Q: What does r2SCAN+rVV10 give for monoclinic MoSeS (molybdenum sulfide selenide) (space group C2/m) (-2% equibiaxial strain in (100)) (remark: doubtful)?
A: The electron effective mass is 0.52 m₀.

Task: estimate the PET-OMat-S (machine-learned potential) result for Fe2Co3Au3 (space group P4mm).
Answer: volume 14.0 Å^3/atom

Q: What does SevenNet-l3i5 (machine-learned potential) give for LaZrNO2 (space group Pmma)?
A: The enthalpy of formation is -2.59 eV atom⁻¹.

Task: estimate the DFT (PBEsol) result for orthorhombic GeIrNiSi (space group Pmc2$_1$).
Answer: volume 13.7 Å^3/atom

Task: estimate the Tersoff (force field) result for 24R-SiC (space group R3m) (-1.5% biaxial strain in the (0001) plane).
Answer: volume 9.8 Å^3/atom
When unstrained SiC (24-layer polytype, R3m) is measured, the volume is 10.37 Å³/atom (diffraction).

Q: What does GFN1-xTB (tight binding) give for hexagonal MoS$_4$Ti (space group P$\bar{6}$m2) (remark: doubtful: it relaxed to a cell whose proportions differ from the given one's by over 8%)?
A: The volume is 17.6 Å^3/atom.

Q: What does DFT (PBEsol) give for γ-silicon nitride (+1% equibiaxial strain in (001))?
A: The average in-plane stress (σ$_{xx}$ + σ$_{yy}$)/2 (tensile > 0) is 5.669 GPa.

Task: estimate the rev-vdW-DF2 result for Ga2SeTe2 (space group R-3m).
Answer: lowest zone-centre optic mode frequency (negative when imaginary) -86.58 1/cm

Q: What does SevenNet-l3i5 (machine-learned potential) give for ZrTi5N6 (space group C2/m) (+1% biaxial strain in the (001) plane)?
A: The strain-induced change in total energy is 2.988 meV per atom and the average in-plane stress (σ$_{xx}$ + σ$_{yy}$)/2 (tensile > 0) is 4.725 GPa.

Q: What does DFT (PBEsol) give for tetragonal GaH$_4$Rb (space group I$\bar{4}$m2)?
A: The enthalpy of formation is -0.12 eV atom⁻¹.

Q: What does DFT (PBEsol) give for orthorhombic Cu$_2$ScTi (space group Pmm2)?
A: The magnetization M is 0.09 Bohr magnetons per atom.

Task: estimate the DFT (PBE) result for cubic CoRe$_2$Si (space group F$\bar{4}$3m).
Answer: volume 13.4 Å^3/atom

Q: What does DFT (PBEsol) give for a 2D sheet of Al$_4$SSe$_2$Te (in-plane uniaxial ε = +2%, ⊥ shortest lattice translation) (remark: without LO-TO splitting)?
A: The highest-frequency Γ mode without LO–TO splitting is 452 1/cm.

Q: What does DFT (PBE) give for Al3GaN2As2 (space group Fmm2) (+3% shear strain between [001] and [010])?
A: The D(E) averaged from about 0.2 eV below to about 0.2 eV above E$_F$ is 0.158 states/eV per atom, the strain-induced change in total energy is 3.215 meV per atom and the tangential stress is 2.106 GPa.

Q: What does PET-OMat-S (machine-learned potential) give for Nb3SnS8 (space group P-4m2) (remark: without LO-TO splitting)?
A: The highest-frequency Γ mode without LO–TO splitting is 371 1/cm.

Task: estimate the DFT (PBEsol) result for cubic Ag$_4$ErRe (space group F$\bar{4}$3m).
Answer: magnetization M 0.53 Bohr magnetons per atom

Task: estimate the LAK result for orthorhombic CdMg$_2$O$_6$W (space group Imm2).
Answer: electron effective mass 0.51 m₀

Task: estimate the DFT (PBEsol) result for orthorhombic PbSn (space group F222) (-0.5% equibiaxial strain in (100)).
Answer: longest Pb–X distance (X = first-shell neighbor) 3.216 Å and relative change in the (100) interplanar spacing 0.344 %

Task: estimate the TPSS result for orthorhombic AuPb$_4$ (space group Ccce) (at the lattice parameters of AuSn$_4$).
Answer: D(E) averaged from about 0.2 eV below to about 0.2 eV above E$_F$ 0.458 states/eV per atom

Task: estimate the DFT (PBE) result for rhombohedral As$_3$GaIn$_4$N$_2$ (space group R3m).
Answer: enthalpy of formation 0.04 eV atom⁻¹

Task: estimate the EAM (force field) result for Co2AgPd (space group P-6m2) (+1.6% uniaxial strain along [1-100], other dimensions held).
Answer: strain-induced change in total energy 2.652 meV per atom and σ (uniaxial, tension positive) 3.801 GPa

Q: What does PBE0@PBE give for monoclinic BrCl$_2$La (space group Pm) (uniaxially strained by +3% along [100], zero transverse strain)?
A: The calculated energy band gap is 6.79 eV.

Q: What does SevenNet-0 (machine-learned potential) give for LiBGeO4 (space group I-4) (+2.4% biaxial strain in the (001) plane) (remark: without LO-TO splitting)?
A: The highest-frequency Γ mode without LO–TO splitting is 860 1/cm.

Q: What does SevenNet-l3i5 (machine-learned potential) give for AgInSnO4 (space group Pmc21)?
A: The enthalpy of formation is -1.23 eV atom⁻¹.

Task: estimate the DFT (r2SCAN) result for rutile lead dioxide (uniaxial [001] strain of -3%).
Answer: volume 14.1 Å^3/atom
When unstrained PbO2 (P42/mnm) is measured, the volume is 13.87 Å³/atom (diffraction).

Task: estimate the PBE+U result for orthorhombic Mn$_3$O$_7$Sr (space group Pmmn).
Answer: magnetization M 0.00 Bohr magnetons per atom

Task: estimate the WC result for B4 magnesium sulfide.
Answer: calculated E$_g$^dir 3.303 eV

Q: What does WC give for monoclinic AlBiLiNbO$_6$ (space group Pm) (remark: doubtful)?
A: The electron effective mass is 1.47 m₀.

Q: What does DFT (PBE) give for orthorhombic Mo$_3$N$_4$W (space group Cmce) (remark: doubtful: the cells may differ in a second way, such as a distortion that only some of them made, so their differences needn't come from the stated change)?
A: The volumetric mass density is 10.82 g/cm3, the mean nearest-neighbour distance is 2.177 Å, the lattice parameter along the a axis is 5.719 Å, the b-axis lattice constant is 9.908 Å and the c-axis lattice parameter is 5.715 Å.

Task: estimate the vdW-DF-cx result for rock-salt tin monosulfide (space group Fm$\bar{3}$m) (at the lattice parameters of SnSe).
Answer: Voigt–Reuss–Hill shear modulus 25.48 GPa, Young's modulus (Voigt–Reuss–Hill average) 61.73 GPa, c$_{11}$ 90.05 GPa, c$_{12}$ 8.49 GPa, c$_{44}$ 18.42 GPa and polycrystalline Poisson's ratio ν (Hill average) 0.212
In experiments on SnS (Pnma), the shear modulus is 23.1 GPa (at room temperature, from the speeds of sound, on a sintered polycrystal). In experiments on unstrained SnS (Pnma), the Young's modulus is 39.6 GPa (ultrasonic pulse echo) and the Poisson's ratio is 0.251 (polycrystal, 97% dense, ultrasonic longitudinal and transverse speeds).

Task: estimate the DFT (LDA) result for cubic Ni$_2$PdSn (space group Fm$\bar{3}$m) (remark: doubtful: it includes the strain energy of another functional's geometry).
Answer: enthalpy of formation -0.20 eV atom⁻¹

Task: estimate the DFT (PBEsol) result for TiNbO4 (space group I-4m2) (+1.2% biaxial strain in the (001) plane).
Answer: magnetization M 0.08 Bohr magnetons per atom